First-principles data

GGA-PBEsol gives the (10$\bar{1}$0) surface of Li$_{2}$SnF$_{6}$ (lithium hexafluorostannate) (space group P$\bar{3}$1m) (8.7 Å film) a VBM depth below vacuum of 8.8 eV.
SevenNet-l3i5 (machine-learned potential) gives a neutral aluminum-site vacancy (next to 9 Al and 5 Ru) in Ru-Al compound Ru$_{2}$Al$_{3}$ (space group I4/mmm) (45-atom cell, Ru-rich) an energy of formation of 1.1 eV.
vdW-DF-cx predicts that the (11$\bar{2}$0) surface of δ′-niobium(III) nitride (space group P6$_{3}$/mmc) (6.0 Å film) (remark: doubtful: it includes the strain energy of another functional's geometry) has a surface energy of 3.2 J/m^2.
HSEsol predicts that a two-dimensional (2D) nanosheet of bismuth vanadium carbide (BiVC$_{2}$) has a calculated VBM–CBM gap of 1.0 eV.
MACE-MPA-0+D3(BJ) (machine-learned potential) predicts that the (110) surface of chalcopyrite copper indium disulfide (space group I$\bar{4}$2d) (7.9 Å film) has a surface energy of 0.7 J/m^2.
RPBE predicts that the (11-20) surface of AgRu (space group P-6m2) (8.1 Å film) has a workfunction of 4.2 eV.
EAM (force field) gives the (001) surface of Ni-Al compound Ni$_{3}$Al$_{4}$ (space group C2/m) (9.1 Å film) a surface energy of 1.6 J/m^2.
GGA-PBEsol gives Cr3Si (space group Pm-3n) a D(E) averaged from about 0.4 eV below to about 0.4 eV above E$_{F}$ of 0.689 states/eV per atom.
rigid-ion Morse (force field) gives orthorhombic perovskite strontium zirconium trioxide (space group Pnma) a volume of 14 A^3/atom. In experiments on it, the volume is 13.79 Å³/atom (diffraction).
r²SCAN gives Co3Ir3MoTi (space group Pm) a D(E) averaged from about 0.4 eV below to about 0.4 eV above E$_{F}$ of 0.715 states/eV per atom.
GGA-PBE predicts that NNbO (space group I4$_{1}$md) has a volume of 13 A^3/atom. In the lab, NNbO (P21/c) shows a volume of 10.65 Å³/atom (diffraction).
r²SCAN predicts that a substitutional aluminum impurity at the copper site in barium copper arsenide (BaCu$_{2}$As$_{2}$) (space group I4/mmm) (1 in 10) has a D(E) averaged from about 0.4 eV below to about 0.4 eV above E$_{F}$ of 0.441 states/eV per atom.
GGA-PBE predicts that WSiGe (space group Cmmm) has a D(E) averaged from about 0.4 eV below to about 0.4 eV above E$_{F}$ of 0.190 states/eV per atom.
SevenNet-l3i5 (machine-learned potential) gives Mg2Zn2Si4P5N3 (space group P1) a formation energy per atom of -0.5 eV/atom.
GGA-PBEsol gives a substitutional scandium impurity at the hafnium site in hafnium niobium aluminum carbide (HfNbAlC) (space group P$\bar{3}$m1) (1 in 8) a D(E) averaged from about 0.4 eV below to about 0.4 eV above E$_{F}$ of 0.360 states/eV per atom.
SevenNet-0 (machine-learned potential) gives GeO$_{8}$SiSn$_{2}$ (space group Immm) a Voigt–Reuss–Hill shear modulus of 107.0 GPa, an isotropic Young's modulus in the Voigt–Reuss–Hill (VRH) scheme of 275.2 GPa, a highest zone-center phonon frequency of the computed cell of 786.8 1/cm, an excess enthalpy over a mechanical mixture of Cmmm SnGeO$_{4}$ and Cmmm SnSiO$_{4}$ of 4.600 meV atom⁻¹, a ν$_{VRH}$ of 0.286 and an isotropic aggregate V$_{P}$ of 7.695 km/s.